Calculated properties

[r²SCAN] BAl5N4P2 (space group P3m1): density = 3.015 g/cm³, mean distance to the nearest neighbour = 1.890 Å, lattice constant a = 3.225 Å, lattice constant c = 16.12 Å, mean distance from the B site to its 4 nearest neighbours = 1.906 Å
[r²SCAN] SrCuZnGa (space group R3m): formation energy = -0.29 eV per atom
[SCAN] AuBiSr (space group No. 194): volume = 29.3 Å³ per atom [experiment: volume 28.80 Å³/atom (diffraction)]
[r²SCAN] Ca2PbSb2 (space group Immm): lowest optical phonon at the zone centre (negative if imaginary) = 60.34 cm⁻¹
[HSE06] TiZn2Si (space group P4/mmm), +2% biaxial strain in the (001) plane, other dimensions held: theoretical band gap = 0.00 eV
[MS-PBEl] Ga (space group R-3m), at 1 GPa: volume = 21.7 Å³ per atom [experiment: Ga (Cmcm) at ambient pressure: volume 18.68 Å³/atom (257 K, diffraction)]
[r²SCAN+D3(BJ)-ATM] diyttrium carbide (Y2C) (space group No. 164): volume = 23.0 Å³ per atom [experiment: Y2C (R-3m): volume 22.71 Å³/atom (diffraction)]
[r²SCAN] chromium mononitride (CrN) (space group No. 187), lattice fixed to that of MoN: mean distance to the nearest neighbour = 2.182 Å, mean distance from the Cr site to its 6 nearest neighbours = 2.182 Å